PBEsol predicts that FeMnNi₂ (P4/mmm) has a mean atomic volume of 11 Å³ per atom.

PBE+D3(BJ) gives Hf2TiSe6 (P-3m1) (+2.4% biaxial strain in the (11-20) plane) a mean atomic volume of 24 Å³ per atom.

PET-OMat-S (machine-learned potential) gives MnCo2Ge (Fm-3m) a mean atomic volume of 12 Å³ per atom.

PET-OMat-S (machine-learned potential) gives SnSi4C3Ge2 (R3m) a mean atomic volume of 16 Å³ per atom.

r2SCAN predicts that MoN₃W₂ (I4/mmm) (6 GPa) has a mean atomic volume of 10 Å³ per atom.

PBEsol predicts that F₃HgPb (R3c) has a mean atomic volume of 17 Å³ per atom.

In the lab, NiSi (Pnma) shows a volume of 12.10 Å³/atom (diffraction). GFN1-xTB (tight binding) predicts that nickel monosilicide (NiSi) (F4̄3m) has a mean atomic volume of 18 Å³ per atom.

SevenNet-l3i5 (machine-learned potential) gives Al₂N₄ScY (P2/m) a mean atomic volume of 11 Å³ per atom.

PBE+D3(BJ) predicts that BaLi₄N₂ (I4₁/amd) (under biaxial strain of +0.5% in the (110) plane) has a mean atomic volume of 15 Å³ per atom.

PBE+D3 predicts that AlGaIn₂Se₆ (P6̄m2) has a mean atomic volume of 25 Å³ per atom.

PET-OMAD-S (machine-learned potential) predicts that CdMgO₆W₂ (Pmn2₁) (under biaxial strain of -3.6% in the (010) plane) has a mean atomic volume of 10 Å³ per atom.

PBE+D3(BJ)-ATM predicts that Cu₆Ir₃Pt (P6̄m2) has a mean atomic volume of 13 Å³ per atom.